{"formula": "ordered CuAlSe0.5S1.5", "sg": "C2", "xc": "r2SCAN meta-GGA", "atomic volume [Å³/atom]": 19.1}
{"formula": "S1 Te1 Ti1", "sg": "Cm", "xc": "rVV10", "formation energy [eV atom⁻¹]": -0.94}
{"formula": "GaAl2N3", "sg": "Cmc21", "xc": "HSE06 hybrid DFT", "calculated minimum direct energy gap [eV]": 4.785, "expt.": "GaAl2N3 (alloy, P63mc): band gap = 4.87 eV (film, optical transmittance and reflectance)"}
{"formula": "Hf3 Sn1", "sg": "P63/mmc", "xc": "vdW-DF3-opt1", "atomic volume [Å³/atom]": 21.0}